compound & symmetry & system & method & remark & result & measured \\
\hline
NiPt5Al2 & I4/mmm & - & EAM (force field) & - & bulk modulus 233 GPa & - \\
Sc$_{3}$Pt$_{2}$Sn$_{3}$ (10$\bar{1}$0) & P$\bar{6}$2m, No. 189 & 6.4 Å film & r2SCAN+SOC & - & work function 3.93 eV & - \\
Ca$_{2}$RuRhO$_{6}$ (110) & C2/m, No. 12 & 8.9 Å film & r²SCAN & doubtful & work function 4.89 eV & - \\
SrPtSb (11$\bar{2}$0) & P$\bar{6}$m2, No. 187 & 11.3 Å film & LDA & - & work function 4.04 eV & - \\
ordered YTe$_{0.5}$S$_{0.5}$ (11$\bar{2}$0) & R3m, No. 160 & 7.9 Å film & MS-PBEl & doubtful: it includes the strain energy of another functional's geometry & surface energy 0.90 J/m2 & - \\
ZrMoN$_{2}$ & R$\bar{3}$, No. 148 & point defect $\mathrm{Nb_{Zr}}$ (site 2 of 2), 1 in 12 & r²SCAN & - & density of states within about 0.4 eV of the Fermi level 0.313 states/eV per atom & - \\
SrLaAgSe$_{3}$ (100) & P2$_{1}$/m, No. 11 & 7.6 Å film & HSE06 & - & mean distance to the nearest neighbour 2.791 Å; distance between the film's outermost nuclei 6.840 Å; shortest distance between two atoms 2.694 Å & - \\
In$_{6}$NSbP$_{2}$As$_{2}$ & Cm, No. 8 & - & LDA & doubtful: it includes the strain energy of another functional's geometry & formation energy -0.09 eV/atom & - \\
L12 TiAl$_{3}$ & Pm$\bar{3}$m, No. 221 & point defect $\mathrm{Na_{Ti}}$, 1 in 8 & rev-vdW-DF2 & doubtful: it includes the strain energy of another functional's geometry & substitution energy 1.81 eV & - \\
Fe2AgS3 & Cmce & - & mBEEF & - & density of states within about 0.4 eV of the Fermi level 0.619 states/eV per atom & - \\
Mg$_{3}$N$_{2}$ & Ia$\bar{3}$, No. 206 & point defect $\mathrm{Pb_{Mg}}$, 1 in 24 & PBEsol & doubtful & calculated widest gap near the Fermi level 0.591 eV & undoped Mg3N2 (Ia-3): band gap 2.8 eV \\
MgRuCo$_{2}$C & P4/mmm, No. 123 & point defect $\mathrm{Va_{Mg}}^{0}$, 30-atom cell & PBEsol+DMFT & - & largest lasting moment of a d shell in the paramagnet 0.686 μB; largest instantaneous moment of a d shell 1.529 μB & - \\